Computed values

SevenNet-l3i5 (machine-learned potential) run on RuCoNi2 (#12) finished: volume = 11.6 Å3/atom
r²SCAN run on PbFCl-type BaFI finished: volume = 29.2 Å3/atom [observed: volume = 28.74 Å³/atom (diffraction)]
PBEsol run on Ni2InSb (#225), at 6 GPa finished: volume = 15.0 Å3/atom
PET-MAD-S 1.6+D3(BJ) (machine-learned potential) run on GeSSe (#156) finished: volume = 21.1 Å3/atom